Calculations on a Ge-on-As substitution (Ge_As) in a sheet of AsP (dopant: Ge, 25%) with r2SCAN+D3(BJ)-ATM (remark: doubtful) yield a net spin magnetization integrated over the cell of 0.440 μB and a max. atomic spin moment ms of 0.098 μB.
With SevenNet-l3i5 (machine-learned potential), we obtain for a sheet of Pb8S4Te3Se a formation enthalpy of -0.4 eV/atom.
Calculations on the (1 0 0) surface plane of intermetallic Y2HfGa2 (P4/mbm) (10.9 Å thick film) with HSE12s (remark: doubtful: it includes the strain energy of another functional's geometry) yield a specific surface energy of 1.8 J m-2.
Calculations on a neutral Sn vacancy (site 1 of 2) in Cd3ZnSn2O8 (Pm) (28-atom cell) with HSE06 yield a theoretical HOMO-LUMO gap of 0.741 eV, a net spin magnetization integrated over the cell of 4 μB and a max. atomic spin moment ms of 0.729 μB.
Calculations on the (1 1 0) surface plane of Ba3In2Ge4 (barium indium germanide) (C2/m) (8.4 Å thick film) with PBEsol+D3 (remark: doubtful: it includes the strain energy of another functional's geometry) yield a specific surface energy of 0.8 J m-2.
Calculations on the (1 1 0) surface plane of intermetallic NbPdGa (I4mm) (12.3 Å thick film) with HISS yield a N(E) within ~0.2 eV of EF of 0.431 states/eV per atom.
With MACE-MPA-0 (machine-learned potential), we obtain for the (1 0 0) surface plane of intermetallic SrMgZnGa2 (I-4m2) (4.4 Å thick film) a specific surface energy of 0.7 J m-2.
With r2SCAN+rVV10, we obtain for Br5ClCs2Ir (I4mm) a N(E) within ~0.4 eV of EF of 0.565 states/eV per atom, a spin polarisation near the Fermi level of -52.60 % and a max. atomic spin moment ms of 0.547 μB.
Calculations on Ge2Ni4SiSnTi3 (Imm2) with SevenNet-l3i5 (machine-learned potential) yield a formation enthalpy of -0.6 eV/atom.
Calculations on intermetallic URuSn (P-62m) with LDA (remark: doubtful: it includes the strain energy of another functional's geometry) yield a formation enthalpy of -0.1 eV/atom.
Experiment gives Sn3O4 (P21/c) a band gap of 2.61 eV (nanostructure, diffuse reflectance). Calculations on a Pb-on-Sn substitution (Pb_Sn) (3-fold site) in Sn3O4 (tin oxide) (P2_1/c) (1 out of 12) with HSE12 yield a theoretical largest spacing between adjacent energy levels near the Fermi level of 2.824 eV and a theoretical HOMO-LUMO gap of 2.824 eV.
With optB88-vdW, we obtain for a neutral Ta monovacancy (V_Ta) in BSeTa (R-3m) (pure-element reservoirs, 24-atom supercell) (remark: doubtful: it includes the strain energy of another functional's geometry) a defect formation energy of 4.3 eV.
Calculations on intermetallic BaMg2Au (Cmcm) with PBEsol yield a formation enthalpy of -0.5 eV/atom.
With LAK, we obtain for Al2GaB3N6 (P31m) a CBM effective mass of 0.64 m0.
Calculations on a slab model of the (110) surface of intermetallic Fe4IrAl5 (around 8 angstroms thick, outermost aluminum swapped out for indium) with HSE12 yield a theoretical Eg of 0.0 eV.
Calculations on the (1 1 0) surface plane of intermetallic La2InGa (Fm-3m) (8.1 Å thick film) with HSE12 yield a theoretical Eg of 0.0 eV.
With LDA, we obtain for intermetallic Y2ZnAl (Fm-3m) a N(E) within ~0.4 eV of EF of 0.675 states/eV per atom.
With r²SCAN, we obtain for a Ga-on-Al substitution (Ga_Al) in Nb3Al2C (niobium aluminum carbide) (P4_132) (1 out of 8) a substitution energy E_sub of 0.0 eV.
With HSE06, we obtain for a P-on-O substitution (P_O) (site 1 of 9) in O9S2U (P-1) (1 out of 18) (remark: doubtful) a theoretical largest spacing between adjacent energy levels near the Fermi level of 2.260 eV.
With r²SCAN, we obtain for a Ta-on-Ti substitution (Ta_Ti) in intermetallic Ti2W (P-3m1) (1 out of 36) a N(E) within ~0.4 eV of EF of 1.309 states/eV per atom.
With LDA, we obtain for the (1 0 0) surface plane of intermetallic TaPt2Pd (Pmmn) (13.6 Å thick film) an electron work function of 5.3 eV.
With mBEEF, we obtain for a neutral Sc monovacancy (V_Sc) in intermetallic ScZrNi2 (Fm-3m) (supercell of 32 atoms) a N(E) within ~0.4 eV of EF of 0.760 states/eV per atom.
With r²SCAN, we obtain for the (010) surface of RuCo5Al6 (Cmmm) (18.1 Å film) a mean NN distance of 2.440 Å, a z_max − z_min of the slab's atomic positions of 16.31 Å and a closest atom–atom distance of 2.385 Å.
Calculations on a (010) film of MgCdZn3Te5 (about 9 Å thick (on the ordered crystal's own axes), with Se for the outermost Te) with HISS yield an ionization potential (IP) of 6.3 eV.